According to r²SCAN+D4, rhombohedral SiBr2 (R-3) has a net magnetization of 0.0 Bohr magnetons per atom.
According to DFT-r2SCAN, eta-Mo3Fe3N has a net magnetization of 1.2 Bohr magnetons per atom.
According to r²SCAN+rVV10, tetragonal HgAu2O2 (P41212) has a net magnetization of 0.0 Bohr magnetons per atom.
At the DFT-r2SCAN level, Na5AuO2Te (P4/mmm) shows a net magnetization of 0.0 Bohr magnetons per atom.
At the DFT-r2SCAN level, YbAlO3 perovskite shows a net magnetization of 0.2 Bohr magnetons per atom. Experimentally, YbAlO3 (Pnma) has a saturation moment per atom of 0.76 μB (2 K, angle-dependent magnetisation at 5 T).
According to DFT-r2SCAN, triclinic Ba5O(O2)3(OH)2 (P1) has a net magnetization of 0.0 Bohr magnetons per atom.
According to DFT-r2SCAN, orthorhombic NbPtSi (Pnma) has a net magnetization of 0.0 Bohr magnetons per atom.
At the DFT-r2SCAN level, K2LiOsO6 (Fmm2) shows a net magnetization of 0.0 Bohr magnetons per atom.
At the DFT-PBE level, tetragonal ZrFe4Co6Au (P4/mmm) shows a net magnetization of 1.6 Bohr magnetons per atom.
At the DFT-r2SCAN level, monoclinic TeOF2 (P21) shows a net magnetization of 0.0 Bohr magnetons per atom.
At the DFT-r2SCAN level, monoclinic Na3Ba2V2Se8 (P2) shows a net magnetization of 0.1 Bohr magnetons per atom.
At the DFT-r2SCAN level, tetragonal Li7P5 (I-42m) shows a net magnetization of 0.0 Bohr magnetons per atom.
At the DFT-r2SCAN level, ThCr2Si2-type BaRh2As2 shows a net magnetization of 0.0 Bohr magnetons per atom.
At the DFT-r2SCAN level, Ca2MnCuSi2 (P4/nmm) shows a net magnetization of 0.0 Bohr magnetons per atom.
At the r²SCAN+D3 level, monoclinic CaGa2Se4 (Cc) shows a net magnetization of 0.0 Bohr magnetons per atom.
According to r²SCAN+rVV10, monoclinic CoFeO2(OH)2 (Pm) has a net magnetization of 0.0 Bohr magnetons per atom.
According to r²SCAN+U, rhombohedral Ba2TiReO6 (R-3m) has a net magnetization of 0.0 Bohr magnetons per atom.
At the r²SCAN+rVV10 level, tetragonal RbCu2As4 (P42/mmc) shows a net magnetization of 0.0 Bohr magnetons per atom.
According to r²SCAN+rVV10, monoclinic Li3YBr6 (C2) has a net magnetization of 0.0 Bohr magnetons per atom.
At the DFT-r2SCAN level, hexagonal Sc2Ta3N5 (P-6m2) shows a net magnetization of 0.0 Bohr magnetons per atom.
According to r²SCAN+D4, CH3OSCl (P21/c) has a net magnetization of 0.0 Bohr magnetons per atom.
According to DFT-r2SCAN, cubic Ba2TiGeO6 (Fm-3m) has a net magnetization of 0.0 Bohr magnetons per atom.
At the r²SCAN+U level, trigonal Sr2NdFe3O9 (P-3c1) (remark: 4f moments left out) shows a net magnetization of 0.0 Bohr magnetons per atom.
At the DFT-PBE level, tetragonal NaCuCl2 (I-42d) shows a net magnetization of 0.0 Bohr magnetons per atom.
According to r²SCAN+rVV10, tetragonal NdZrAs (P4/nmm) (remark: 4f moments left out) has a net magnetization of 0.2 Bohr magnetons per atom.
At the r²SCAN+rVV10 level, tetragonal Cs2CdIBr3 (I4mm) shows a net magnetization of 0.0 Bohr magnetons per atom.
According to DFT-PBE, TiNbBe2 (Fm-3m) has a net magnetization of 0.0 Bohr magnetons per atom.
According to DFT-r2SCAN, Ni20B6As3 (Fm-3m) has a net magnetization of 0.0 Bohr magnetons per atom.
According to DFT-HSE06, hexagonal TlLaO2 (P63/mmc) has a net magnetization of 0.0 Bohr magnetons per atom.
At the DFT-r2SCAN level, MgAu3 (Pm-3m) shows a net magnetization of 0.0 Bohr magnetons per atom.
At the DFT-PBE level, orthorhombic AuIrF7 (Imma) shows a net magnetization of 0.0 Bohr magnetons per atom.
According to DFT-PBE, orthorhombic RbYZnTe3 (Cmcm) has a net magnetization of 0.0 Bohr magnetons per atom.